DFT results

cubic Al1 Fe2 Hf1 in Fm-3m, no. 225, -1% [110] uniaxial strain; SevenNet-0 (machine-learned potential); volume per atom 13.6 A^3/atom
CdSnSeTe in Amm2; rVV10; volume per atom 29.6 A^3/atom
rhombohedral Ba3 O9 W2 in R-3m, no. 166; r2SCAN; volume per atom 14.2 A^3/atom [measured: Ba3 O9 W2 (R-3c): volume 14.77 Å³/atom (diffraction)]
cubic Al4 Li1 Mg1 in F-43m, no. 216; r2SCAN; volume per atom 18.3 A^3/atom
triclinic nitrogen(IV) oxide in P-1, no. 2, at a pressure of 6 GPa; LDA; volume per atom 9.2 A^3/atom [measured: NO2 (P21/c) at ambient pressure: volume 13.54 Å³/atom (228 K, diffraction)]
monoclinic Al3 Ga1 O8 Zn2 in Cm, no. 8; PBEsol; volume per atom 10.0 A^3/atom
rhombohedral As1 Ga3 N2 in R32, no. 155; rVV10; volume per atom 21.2 A^3/atom
tetragonal O8 Si3 Zr1 in P-42m, no. 111; SCAN+rVV10 (remark: doubtful: it relaxed to a cell whose proportions differ from the given one's by over 8%); volume per atom 10.2 A^3/atom
tetragonal Cl5 S1 Ta1 Tl2 in I4mm, no. 107; PET-MAD-S 1.6 (machine-learned potential); volume per atom 27.4 A^3/atom
rhombohedral Co4 Fe1 Ga2 Mn1 in R3m, no. 160; r2SCAN; volume per atom 11.5 A^3/atom
monoclinic C7H5Bi in Pc, no. 7; PET-OMAD-S+D3(BJ) (machine-learned potential); volume per atom 11.1 A^3/atom
beta1-trinickel silicide; GFN1-xTB (tight binding); volume per atom 12.7 A^3/atom